DFT results

MnFe₃Al₂ (Cmmm) by PBEsol+DMFT → long-time d-shell moment in the paramagnet (maximum over sites) 1.929 μ_B, largest instantaneous d-shell magnetic moment 2.592 μ_B, ratio of the quasiparticle effective mass to the band mass 2.909
BaHfAs2 (P63/mmc) by PET-OMat-S (machine-learned potential) → heat of formation -1.04 eV per atom
ZrMo₂AlN₄ (P3m1) by AM05 (remark: doubtful: it includes the strain energy of another functional's geometry) → heat of formation -0.63 eV per atom
TiTaWGa (F4̄3m) by LDA (remark: doubtful) → average vF 2.232 10⁵ m/s
Cu₂CdSiSeTe₃ (Cm), -3% strain applied along the [100] axis by r2SCAN → calculated band gap 0.70 eV
ZrTaPt (P4/nmm) by r2SCAN → density of states within about 0.2 eV of the Fermi energy 0.632 states/eV per atom
K₃TaSe₃S (Cm) by HSEsol (remark: without LO-TO splitting) → highest phonon wavenumber at q = 0 (without LO–TO splitting) 441 cm^-1
KGaTe2 (I4/mcm) by PBEsol → V/N 30.9 Å³ per atom
MgAs₂ (I4₁22), under 3 GPa by r2SCAN → volume change -5.993 %
L12 Pt₃In (Pm3̄m) by HSE06 → density of states within about 0.4 eV of the Fermi energy 0.554 states/eV per atom, maximum zone-centre phonon frequency ω_max of the modelled cell 188.6 cm^-1
TiNb₂Sb (P4₂/mmc) by MACE-MPA-0 (machine-learned potential) → V/N 18.5 Å³ per atom
ordered ThSi₀.₇₅Ge₀.₂₅Se (C2/m) by PBEsol → incompressibility 101 GPa
TaV2Ge6 (C222), on the lattice of TaNb2Ge6 by LDA → density of states within about 0.2 eV of the Fermi energy 0.552 states/eV per atom
InBiO₂ (P6₃/mmc), (112̄0) in-plane biaxial strain of -2.4% by PET-OMat-S (machine-learned potential) → wavenumber of the lowest-lying optical phonon at the Brillouin zone centre (negative if imaginary) 22.87 cm^-1
CuS₂ (Pnnm) by HSE06 → calculated band gap 0.00 eV [expt.: CuS2 (Pa-3): band gap = 0 eV (a metal, no gap)]
ordered In₀.₄Ga₀.₄Al₀.₂As (Imm2) by PET-OMAD-S+D3(BJ) (machine-learned potential) → V/N 24.1 Å³ per atom
LaNiBi (P6₃/mmc), at the lattice parameters of LaNiSb by LDA → density of states within about 0.2 eV of the Fermi energy 0.534 states/eV per atom, maximum site-projected spin moment 0.000 μ_B
fluorite-type NiSi₂, applied [110]–[001] shear of +2.25% by HISS (remark: without LO-TO splitting) → highest phonon wavenumber at q = 0 (without LO–TO splitting) 356 cm^-1
hexagonal La₂O₃, uniaxial strain ∥ [112̄0]: +3%, transverse dimensions constant by r2SCAN+D3(BJ)-ATM → calculated min. direct gap 4.341 eV [expt.: La2O3 (C-form, Ia-3): optical gap = 5.6 eV (film, onset of strong absorption, UV absorption edge)]
ZrRh2Cu (Fm-3m) by LDA → density of states within about 0.2 eV of the Fermi energy 0.871 states/eV per atom, average vF 2.682 10⁵ m/s
PbSn₃Se₄ (Cmmm) by PBEsol → wavenumber of the lowest-lying optical phonon at the Brillouin zone centre (negative if imaginary) -29.13 cm^-1
Ti2MoCu (P4/mmm) by PBEsol → density of states within about 0.2 eV of the Fermi energy 0.965 states/eV per atom, average vF 3.233 10⁵ m/s, VRH shear modulus G 47.46 GPa, isotropic Young's modulus in the Voigt–Reuss–Hill (VRH) scheme 129.4 GPa, elastic constant C11 245.2 GPa, elastic constant C12 140.3 GPa
Ti₂VAu (P4/mmm) by SevenNet-0 (machine-learned potential) → elastic constant C44 40.71 GPa, ν_VRH 0.383, vL (polycrystal) 4.351 km/s, transverse elastic wave velocity in the polycrystal 1.898 km/s, ΘD (elastic) 252.2 K
Ta₂WSiC₄ (P3m1), (0001) in-plane biaxial strain of +0.8% by r2SCAN+SOC → density of states within about 0.2 eV of the Fermi energy 0.471 states/eV per atom, E_strained − E_unstrained 1.697 meV per atom, mean in-plane stress σ∥ (positive = tensile) 2.639 GPa